Simulation summary

When GeSi7 (Pm) is calculated with HSEsol, the calculated min. direct gap is 0.905 eV.
When Sn2GeSiO8 (Cmm2) (+1% biaxial strain in the (001) plane) is calculated with HSE06@PBE, the calculated min. direct gap is 2.858 eV.
When trigonal BiSbTe₃ (#156) (+1.5% uniaxial strain along [11-20]) is calculated with HSE06@PBE, the calculated min. direct gap is 0.465 eV.
When tetragonal K₃Cd₂Cl₇ (#139) is calculated with r2SCAN meta-GGA, the calculated min. direct gap is 3.480 eV.
When orthorhombic BaCeNCl₃ (#46) (+2.4% biaxial strain in the (001) plane) is calculated with GGA-PBE, the calculated min. direct gap is 1.499 eV.
We ran GGA-PBE on a sheet of W₃SSe₅ and found that its calculated min. direct gap is 1.593 eV.
When rhombohedral Li₂TaNbO₆ (#148) (+2% uniaxial strain along [1-100]) is calculated with PW91, the calculated min. direct gap is 2.793 eV.
Experiment gives Al0.5In0.5N (alloy, wurtzite, P63mc) an optical gap of 2.56 eV (film, sputtered on sapphire, degenerate n-type 10^20-10^21 cm-3, Burstein-Moss shifted). When InAlN2 (Cm) (-2.25% uniaxial strain along [010]) is calculated with GGA-PBEsol, the calculated min. direct gap is 1.170 eV.
When trigonal Ge₂SbScTe₅ (#156) (+3.6% biaxial strain in the (0001) plane, other dimensions held) is calculated with PBE0, the calculated min. direct gap is 1.246 eV.
When ScAlN2 (P3m1) is calculated with GW (G₀W₀@PBE), the calculated min. direct gap is 4.513 eV.
As measured, TlCl (Pm-3m) has a smallest direct gap of 3.42 eV. When TlCl (F-43m) is calculated with DFT-LDA, the calculated min. direct gap is 2.870 eV.
We ran GGA-PBE on tetragonal Ba₂ZrTiO₆ (#123) (+1% biaxial strain in the (100) plane) and found that its calculated min. direct gap is 2.198 eV.
We ran revPBE on scandium aluminate perovskite (-1.2% biaxial strain in the (001) plane) and found that its calculated min. direct gap is 4.764 eV.
When tetragonal rubidium niobate (#99) (on the lattice of KNbO3) is calculated with B3LYP, the calculated min. direct gap is 3.974 eV.
Experiment gives Sr2YNbO6 (P21/c) a band gap of 3.9 eV (powder, diffuse reflectance). When tetragonal strontium yttrium niobate (#123) is calculated with GGA-PBEsol, the calculated min. direct gap is 0.237 eV.
When rhombohedral HgB₂TiO₆ (#148) is calculated with PW91, the calculated min. direct gap is 2.443 eV.